First-principles data

| Formula | Space group | Theory | Volume per atom [A^3/atom] | experiment |
|---|---|---|---|---|
| CsGeVCl<sub>6</sub> | P312 | r2SCAN+U+rVV10 | 31.7 | - |
| Li<sub>6</sub>OF<sub>4</sub> | Cmcm | r²SCAN | 8.2 | - |
| LaCaGe<sub>2</sub> | Amm2 | r²SCAN | 25.8 | - |
| RuBi<sub>2</sub>Ba<sub>3</sub>O<sub>9</sub> | P-1 | r²SCAN | 15.7 | - |
| Ca3MgGa3 | Cmcm | r²SCAN | 25.6 | - |
| CuCa<sub>2</sub>Ba | Cmcm | r²SCAN | 37.8 | - |
| Al<sub>8</sub>Ni<sub>4</sub>Hf | I4/mmm | r²SCAN | 13.7 | - |
| TcNiZnO<sub>4</sub> | P1 | r2SCAN+U | 10.8 | - |
| InZn<sub>2</sub>TiHf | Amm2 | r²SCAN | 17.5 | - |
| ordered YTe<sub>0.75</sub>S<sub>0.25</sub> | Cmmm | r2SCAN+rVV10 | 27.0 | - |
| Zn<sub>5</sub>Mg<sub>7</sub>Ca | Imm2 | r²SCAN | 19.4 | - |
| Ga<sub>5</sub>CoTi | P4/mmm | r²SCAN | 14.9 | - |
| IrNiTi | P6<sub>3</sub>/mmc | r²SCAN | 13.2 | - |
| (NH<sub>4</sub>)<sub>2</sub>SiF<sub>6</sub> (ammonium silicofluoride) | P6<sub>3</sub>mc | r2SCAN+rVV10 | 7.6 | volume 8.50 Å³/atom (290 K, diffraction) |
| V<sub>2</sub>(SO<sub>4</sub>)<sub>3</sub> (vanadium(III) sulphate) | C2/c | r2SCAN+U | 11.8 | - |
| MoBr<sub>3</sub> (molybdenum(III) bromide) | P6<sub>3</sub>/mcm | r2SCAN+U+rVV10 | 29.9 | MoBr3 (Pmmn): volume 28.53 Å³/atom (diffraction) |
| Na6CoBr6Cl2 | #166 | r2SCAN+U+rVV10 | 25.3 | - |
| PuLu<sub>2</sub>O<sub>6</sub> | Immm | r2SCAN+U | 12.0 | - |
| RhRuTaO6 | P42nm | r²SCAN | 11.0 | - |
| C20H17NO2 | P1 | r2SCAN+rVV10 | 8.8 | - |
| C<sub>21</sub>H<sub>16</sub>N<sub>2</sub>O | Cc | r2SCAN+rVV10 | 9.0 | - |
| Pd<sub>3</sub>Sr<sub>2</sub>Ge | R-3m | r²SCAN | 20.4 | - |
| C17H18N4S | P-1 | r2SCAN+rVV10 | 9.5 | - |
| La4GaSeS2 | P2/m | r2SCAN+rVV10 | 27.5 | - |